First-principles data

1. stannite-type CFTSe, +1.5% (001) biaxial strain: PBEsol V/N 22.4 Å3/atom
2. WNb$_{2}$VO$_{8}$ in Pm: PBE DOS near E$_{F}$ (about ±0.4 eV) 0.586 states/eV per atom, maximum spin magnetic moment on a single atom 0.000 Bohr magnetons
3. wurtzite GaAs in P63mc: HSE06@PBE computed electronic band gap 1.12 eV [experiment: GaAs (zincblende, F-43m): band gap = 1.42 eV (297 K, earlier measurement quoted from literature)]
4. AsRuO$_{3}$ in R3m, -1.6% (0001) biaxial strain: PET-MAD-S 1.6 (machine-learned potential) energy relative to the unstrained structure 4.077 meV/atom, mean in-plane stress σ$_{∥}$ (positive = tensile) -3.055 GPa
5. RbLuAsI in R3m, at p = 4 GPa: HSE06@PBE computed direct band gap 2.523 eV
6. zinc-blende gallium antimonide, +3% (001) biaxial strain: SCAN energy relative to the unstrained structure 13.49 meV/atom, mean in-plane stress σ$_{∥}$ (positive = tensile) 2.542 GPa
7. SnGeC$_{3}$ in R3m: MACE-MPA-0 (machine-learned potential) VRH shear modulus G 52.11 GPa, Hill-averaged Young's modulus 140.9 GPa, stiffness matrix element C11 215.2 GPa, stiffness matrix element C12 138.2 GPa, stiffness matrix element C13 99.74 GPa, stiffness matrix element C33 334.0 GPa
8. LuScTa$_{2}$O$_{8}$ in P2, -1.5% (001) biaxial strain: PBE (remark: doubtful) hole eff. mass (directional harmonic avg.) 2.527 m_0
9. HfZrGe$_{2}$O$_{8}$ in P-4m2: PBEsol formation energy from the elements -2.58 eV per atom
10. Hg2GeSe4 in I-4, +1.5% biaxial strain in the (100) plane: r2SCAN lattice parameter c 11.66 Å, crystal density 6.787 g/cm^3, mean distance to the closest neighbouring atom 2.474 Å, minimum distance from Ge to its nearest neighbors 2.383 Å, longest Ge–X distance (X = first-shell neighbor) 2.385 Å, strain along the (100) plane normal -1.668 % [experiment: unstrained Hg2GeSe4 (I-4): a = 5.674, c = 11.249 Å (150 K, diffraction); unstrained Hg2GeSe4 (tetragonal, low-temperature modification, I-4): density = 7.09 g/cm³ (direct experimental density, not X-ray)]
11. WMo in Amm2, -0.75% axial strain in the [010] direction: LDA computed electronic band gap 0.00 eV
12. ScMnCo in Imma: WC (remark: not the ground state; doubtful: it includes the strain energy of another functional's geometry) formation energy from the elements -0.29 eV per atom
13. rock-salt rubidium fluoride in Fm-3m: MS2 V/N 22.7 Å3/atom [experiment: volume = 22.43 Å³/atom (diffraction)]
14. WMoO$_{6}$ in P2$_{1}$, +3% axial strain in the [100] direction: PBEsol lattice constant a 4.017 Å, b 7.515 Å, lattice parameter c 7.364 Å, crystal density 5.614 g/cm^3, mean distance to the closest neighbouring atom 1.789 Å, minimum distance from O to its nearest neighbors 1.723 Å
15. W$_{4}$Se$_{5}$Te$_{3}$ in Cm, biaxially strained by +2.4% in the (100) plane, cell otherwise fixed: rev-vdW-DF2 electron band mass 0.62 m_0
16. Fe2Co3Pt3 in P-4m2: rSCAN DOS near E$_{F}$ (about ±0.2 eV) 0.621 states/eV per atom, spin polarisation near the Fermi level -57.31 %, maximum spin magnetic moment on a single atom 3.263 Bohr magnetons
17. Li$_{2}$MnFeO$_{4}$ in I-4m2, -1% axial strain in the [110] direction: PET-OMat-S (machine-learned potential) energy relative to the unstrained structure 0.711 meV/atom, σ$_{uniaxial}$ (tensile > 0) -2.417 GPa
18. HfSnO$_{4}$ in P-4m2: HSE06 computed electronic band gap 3.15 eV
19. beryllium aluminum oxide (BeAl$_{2}$O$_{4}$) in Pnma, under +3.38% shear between [001] and [100]: MS2 electron band mass 0.40 m_0
20. ScSbTe$_{3}$, 2D sheet: PET-MAD-S 1.6 (machine-learned potential) formation energy from the elements -0.77 eV per atom
21. TiSnO$_{4}$ in I-4m2: PBE lattice constant a 3.885 Å, lattice parameter c 10.39 Å, crystal density 4.880 g/cm^3, mean distance to the closest neighbouring atom 2.004 Å
22. Ni2Ge in P63/mmc: PBEsol V/N 11.4 Å3/atom
23. TaWO$_{4}$ in Cmmm: PBE longest Ta–X distance (X = first-shell neighbor) 2.076 Å
24. W$_{2}$Mo$_{2}$Se$_{3}$Te$_{5}$ in P3m1, -1.6% (0001) biaxial strain: LDA hole eff. mass (directional harmonic avg.) 0.760 m_0